Calculated properties

| Formula | Space group | Functional | Result | experiment |
|---|---|---|---|---|
| Pd(IO₃)₂ | Pbca | r²SCAN+rVV10 shifted to the HSE06 gap | long-wavelength index of refraction 2.20; high-frequency dielectric constant ε∞ 4.85; index of refraction n for 589 nm light 2.29; birefringence Δn at long wavelengths 0.113; double refraction for 589 nm light 0.129; Abbe coefficient 16 | - |
| LiAcOTe | P4/nmm | r²SCAN shifted to the HSE06 gap | long-wavelength index of refraction 2.32; high-frequency dielectric constant ε∞ 5.39; index of refraction n for 589 nm light 2.44; birefringence Δn at long wavelengths 0.050; double refraction for 589 nm light 0.064; Abbe coefficient 15 | - |
| TlIn₂NpO₈ | Cmmm | r²SCAN shifted to the HSE06 gap | long-wavelength index of refraction 2.22; high-frequency dielectric constant ε∞ 4.91; index of refraction n for 589 nm light 2.32; birefringence Δn at long wavelengths 0.179; double refraction for 589 nm light 0.212; direct absorption edge (α = 1 μm⁻¹) 2.90 eV | - |
| Na₅At₄Cl | I4/mmm | r²SCAN shifted to the HSE06 gap + SOC | long-wavelength index of refraction 1.95; high-frequency dielectric constant ε∞ 3.80; index of refraction n for 589 nm light 2.05; birefringence Δn at long wavelengths 0.008; double refraction for 589 nm light 0.012; direct absorption edge (α = 1 μm⁻¹) 2.75 eV | - |
| Pb3O4 | P42/mbc | r²SCAN shifted to the HSE06 gap | long-wavelength index of refraction 2.26; high-frequency dielectric constant ε∞ 5.12; index of refraction n for 589 nm light 2.47; birefringence Δn at long wavelengths 0.008; double refraction for 589 nm light 0.105; direct absorption edge (α = 1 μm⁻¹) 2.18 eV | refractive index = 2.42 (at 671 nm, mineralogical index in lithium light), size of the birefringence = 0.01 (tetragonal, at 589 nm) |
| KCoHfS3 | P21/m | r²SCAN shifted to the HSE06 gap | long-wavelength index of refraction 2.63; high-frequency dielectric constant ε∞ 6.93; index of refraction n for 589 nm light 2.68; birefringence Δn at long wavelengths 0.590; double refraction for 589 nm light 0.647; direct absorption edge (α = 1 μm⁻¹) 1.35 eV | - |
| Ca₃GeSi₂O₉ | P1̄ | r²SCAN shifted to the HSE06 gap | long-wavelength index of refraction 1.64; high-frequency dielectric constant ε∞ 2.70; index of refraction n for 589 nm light 1.66; birefringence Δn at long wavelengths 0.020; double refraction for 589 nm light 0.021; Abbe coefficient 62 | - |
| VO₂F | P1 | r²SCAN shifted to the HSE06 gap | long-wavelength index of refraction 2.15; high-frequency dielectric constant ε∞ 4.62; index of refraction n for 589 nm light 2.25; birefringence Δn at long wavelengths 0.499; double refraction for 589 nm light 0.567; Abbe coefficient 16 | - |
| C₁₀H₁₀O₄S₂ | P1̄ | r²SCAN+rVV10 shifted to the HSE06 gap | long-wavelength index of refraction 1.84; high-frequency dielectric constant ε∞ 3.39; index of refraction n for 589 nm light 1.89; birefringence Δn at long wavelengths 0.447; double refraction for 589 nm light 0.510; Abbe coefficient 20 | - |
| NaTlBr4 | Cmcm | r²SCAN+rVV10 shifted to the HSE06 gap | long-wavelength index of refraction 1.96; high-frequency dielectric constant ε∞ 3.83; index of refraction n for 589 nm light 2.08; birefringence Δn at long wavelengths 0.110; double refraction for 589 nm light 0.126; direct absorption edge (α = 1 μm⁻¹) 2.73 eV | - |
| KIn₂AcBr₆ | R3 | r²SCAN+rVV10 shifted to the HSE06 gap | long-wavelength index of refraction 1.93; high-frequency dielectric constant ε∞ 3.73; index of refraction n for 589 nm light 2.01; birefringence Δn at long wavelengths 0.026; double refraction for 589 nm light 0.029; Abbe coefficient 16 | - |
| Na₂Sc₃Cl₈ | Cm | r²SCAN shifted to the HSE06 gap | long-wavelength index of refraction 2.05; high-frequency dielectric constant ε∞ 4.20; index of refraction n for 589 nm light 2.55; birefringence Δn at long wavelengths 0.410; double refraction for 589 nm light 1.171; direct absorption edge (α = 1 μm⁻¹) 1.58 eV | - |
| LiAmW2O8 | P2/c | r²SCAN shifted to the HSE06 gap | long-wavelength index of refraction 2.04; high-frequency dielectric constant ε∞ 4.16; index of refraction n for 589 nm light 2.09; birefringence Δn at long wavelengths 0.117; double refraction for 589 nm light 0.136; Abbe coefficient 21 | - |
| MgMnTe₂ | R3m | r²SCAN+rVV10 shifted to the HSE06 gap | long-wavelength index of refraction 2.33; high-frequency dielectric constant ε∞ 5.43; index of refraction n for 589 nm light 2.48; birefringence Δn at long wavelengths 0.028; double refraction for 589 nm light 0.045; Abbe coefficient 12 | - |
| CaIrCl₆ | C2/m | r²SCAN+rVV10 shifted to the HSE06 gap | long-wavelength index of refraction 2.05; high-frequency dielectric constant ε∞ 4.20; index of refraction n for 589 nm light 2.07; birefringence Δn at long wavelengths 0.164; double refraction for 589 nm light 0.350; direct absorption edge (α = 1 μm⁻¹) 1.52 eV | - |
| Ca₄HoO(BO₃)₃ | Cm | r²SCAN shifted to the HSE06 gap | long-wavelength index of refraction 1.71; high-frequency dielectric constant ε∞ 2.92; index of refraction n for 589 nm light 1.73; birefringence Δn at long wavelengths 0.030; double refraction for 589 nm light 0.031; Abbe coefficient 60 | - |